Computed values

Compound, Space group, Case, Functional, Remark, Result, measured
InGaO3, Pm-3m, -, r²SCAN, -, density 7.051 g/cm³; mean distance to the nearest neighbour 2.056 Å; lattice constant a 3.797 Å; mean distance from the Ga site to its 6 nearest neighbours 1.899 Å, -
BaPbZrHfO₆, "I4̄, #82", -, GGA-PBEsol, -, density 8.320 g/cm³; mean distance to the nearest neighbour 2.208 Å; lattice constant a 5.826 Å; lattice constant c 8.352 Å; mean distance from the Ba site to its 8 nearest neighbours 2.841 Å, -
KInSe₂, "I4̄2d, #122", -, GGA-PBEsol, -, density 4.062 g/cm³; mean distance to the nearest neighbour 2.748 Å; lattice constant a 7.509 Å; lattice constant c 9.043 Å; mean distance from the K site to its 4 nearest neighbours 3.239 Å, -
HfCrC₂, "P4/mmm, #123", -, GGA-PBEsol, not the ground state, density 10.06 g/cm³; mean distance to the nearest neighbour 2.152 Å; lattice constant a 3.124 Å; lattice constant c 4.305 Å; mean distance from the Cr site to its 6 nearest neighbours 2.190 Å, -
LiNbO3, R-3c, -, GGA-PBEsol, -, density 5.205 g/cm³; mean distance to the nearest neighbour 1.870 Å; lattice constant a 5.190 Å; lattice constant c 12.13 Å; mean distance from the Nb site to its 3 nearest neighbours 1.849 Å, "a = 5.138, c = 13.499 Å (diffraction); LiNbO3 (trigonal, R3c): density = 4.64 g/cm³ (X-ray density)"
HfNbCN, P-6m2, -, GGA-PBEsol, -, density 9.341 g/cm³; mean distance to the nearest neighbour 2.148 Å; lattice constant a 3.720 Å; lattice constant c 4.412 Å; mean distance from the Hf site to its 4 nearest neighbours 2.162 Å, -
Cs2Au4CdS4, Ibam, -, GGA-PBE, -, density 6.704 g/cm³; mean distance to the nearest neighbour 2.596 Å; lattice constant a 7.157 Å; lattice constant b 11.55 Å; lattice constant c 15.51 Å; mean distance from the Cs site to its 8 nearest neighbours 3.687 Å, -
Co₄NiIrCu₂, "P2/m, #10", -, GGA-PBEsol, -, density 11.33 g/cm³; mean distance to the nearest neighbour 2.480 Å; lattice constant a 4.321 Å; lattice constant b 2.533 Å; lattice constant c 8.356 Å; β of the conventional cell 100.6 °, -
CsLiO, P63/mmc, -, DFT-LDA, -, density 5.354 g/cm³; mean distance to the nearest neighbour 2.361 Å; lattice constant a 3.496 Å; lattice constant c 9.134 Å; mean distance from the Cs site to its 12 nearest neighbours 3.048 Å, -
Ba₂ZrTiO₆, "Amm2, #38", -, GGA-PBE, -, density 5.890 g/cm³; mean distance to the nearest neighbour 2.137 Å; lattice constant a 8.151 Å; lattice constant b 5.916 Å; lattice constant c 5.961 Å; mean distance from the Ba site to its 5 nearest neighbours 2.873 Å, -
Fe₂Ag₃Cu₂Ga, "Pmmm, #47", -, GGA-PBE, -, density 8.911 g/cm³; mean distance to the nearest neighbour 2.668 Å; lattice constant a 3.831 Å; lattice constant b 4.079 Å; lattice constant c 7.537 Å; mean distance from the Fe site to its 12 nearest neighbours 2.755 Å, -
Mn3Co2NiSi6, Cmmm, -, GGA-PBEsol, -, density 5.544 g/cm³; mean distance to the nearest neighbour 2.356 Å; lattice constant a 4.853 Å; lattice constant b 8.246 Å; lattice constant c 7.632 Å; mean distance from the Si site to its 6 nearest neighbours 2.374 Å, -
Nb₂S₅, "P2/m, #10", under an applied pressure of 4 GPa, GGA-PBEsol, -, density 3.675 g/cm³; mean distance to the nearest neighbour 2.261 Å; shortest distance from Nb to another atom 2.302 Å, -
SrPbHf₂O₆, "I4̄2m, #121", -, GGA-PBEsol, -, density 9.168 g/cm³; mean distance to the nearest neighbour 2.177 Å; lattice constant a 5.723 Å; lattice constant c 8.269 Å; mean distance from the Hf site to its 6 nearest neighbours 2.068 Å, -
1T-titanium diselenide, "P3̄m1, #164", under an applied pressure of 2 GPa, GGA-PBE, -, density 5.346 g/cm³; mean distance to the nearest neighbour 2.551 Å; shortest distance from Ti to another atom 2.551 Å, "TiSe2 (hexagonal, P-3m1) at ambient pressure: density = 5.26 g/cm³"
VTaSe₄, "P6̄m2, #187", spins antiparallel between neighbouring (0001) planes, PBE+D3(BJ), -, density 7.438 g/cm³; mean distance to the nearest neighbour 2.543 Å, -
Zr3Si3N8, R-3m, -, GGA-PBE, -, density 4.967 g/cm³; mean distance to the nearest neighbour 1.908 Å; lattice constant a 6.061 Å; lattice constant c 14.81 Å; mean distance from the Zr site to its 6 nearest neighbours 2.185 Å, -
SnGe3O4, Pm, -, rev-vdW-DF2, -, density 4.970 g/cm³; mean distance to the nearest neighbour 1.959 Å; lattice constant a 4.631 Å; lattice constant b 3.147 Å; lattice constant c 9.185 Å; β of the conventional cell 90.70 °, -
In₂PN, "R3m, #160", -, GGA-PBE, -, density 5.429 g/cm³; mean distance to the nearest neighbour 2.295 Å; lattice constant a 3.877 Å; lattice constant c 19.36 Å; mean distance from the N site to its 4 nearest neighbours 2.286 Å, -
Ga₈Te₂Se₃S₃, "P3m1, #156", -, PBE+D3(BJ), -, density 4.814 g/cm³; mean distance to the nearest neighbour 2.462 Å; lattice constant a 3.799 Å; lattice constant c 31.63 Å; mean distance from the Ga site to its 4 nearest neighbours 2.480 Å, -
Sc₆CoTe₂, "P6̄2m, #189", -, GGA-PBEsol, -, density 5.173 g/cm³; mean distance to the nearest neighbour 2.806 Å; lattice constant a 7.652 Å; lattice constant c 3.697 Å; mean distance from the Co site to its 6 nearest neighbours 2.580 Å, "a = 7.718 Å (polycrystal, 295 K, powder X-ray diffraction)"
PbGe7, Pmm2, -, GGA-PBE, -, density 5.707 g/cm³; mean distance to the nearest neighbour 2.527 Å; lattice constant a 4.171 Å; lattice constant b 13.74 Å; lattice constant c 7.267 Å; mean distance from the Pb site to its 4 nearest neighbours 2.733 Å, -
SrAl₂ZrO₆, "I4̄2m, #121", -, r²SCAN, -, density 5.384 g/cm³; mean distance to the nearest neighbour 1.979 Å; lattice constant a 5.202 Å; lattice constant c 7.494 Å; mean distance from the Sr site to its 12 nearest neighbours 2.650 Å, -
InOOH-type HScO₂, -, -, GGA-PBEsol, -, density 3.482 g/cm³; mean distance to the nearest neighbour 1.420 Å; lattice constant a 3.183 Å; lattice constant b 4.558 Å; lattice constant c 5.126 Å; mean distance from the Sc site to its 6 nearest neighbours 2.127 Å, "HScO2 (orthorhombic, Cmcm): density = 3020 kg/m³"
SrY₂CoO₅, "Immm, #71", spins antiparallel between neighbouring (110) planes, GGA-PBEsol, -, density 5.750 g/cm³; mean distance to the nearest neighbour 2.180 Å, -
ZrSi3C2Ge2, Cmm2, -, r²SCAN, -, density 4.417 g/cm³; mean distance to the nearest neighbour 2.061 Å; lattice constant a 6.173 Å; lattice constant b 7.495 Å; lattice constant c 5.603 Å; mean distance from the Zr site to its 4 nearest neighbours 2.446 Å, -
MgCd₂ZnSe₄, "P3m1, #156", -, GGA-PBEsol, -, density 5.004 g/cm³; mean distance to the nearest neighbour 2.544 Å; lattice constant a 4.191 Å; lattice constant c 13.75 Å; mean distance from the Se site to its 4 nearest neighbours 2.572 Å, -
Ga₅P₂As₂Sb, "I4̄m2, #119", -, DFT-LDA, -, density 5.123 g/cm³; mean distance to the nearest neighbour 2.408 Å; lattice constant a 3.972 Å; lattice constant c 28.03 Å; mean distance from the Ga site to its 4 nearest neighbours 2.432 Å, -
IrAl₃, "P6̄m2, #187", -, GGA-PBEsol, -, density 7.469 g/cm³; mean distance to the nearest neighbour 2.622 Å; lattice constant a 2.887 Å; lattice constant c 8.414 Å; shortest distance from Ir to another atom 2.558 Å, -
GeBiSbTe₄, "I4̄m2, #119", -, GGA-PBEsol, -, density 6.893 g/cm³; mean distance to the nearest neighbour 2.990 Å; lattice constant a 6.078 Å; lattice constant c 11.92 Å; mean distance from the Te site to its first shell of neighbours 3.035 Å, -
Mg₃Cd₅O₈, "Pm, #6", -, GGA-PBE, -, density 5.275 g/cm³; mean distance to the nearest neighbour 2.076 Å; lattice constant a 8.312 Å; lattice constant b 3.491 Å; lattice constant c 8.328 Å; β of the conventional cell 96.31 °, -
Sc₃Al, "P6₃/mmc, #194", -, GGA-PBE, -, density 3.091 g/cm³; mean distance to the nearest neighbour 3.065 Å; lattice constant a 6.313 Å; lattice constant c 5.039 Å; mean distance from the Sc site to its 12 nearest neighbours 3.139 Å, -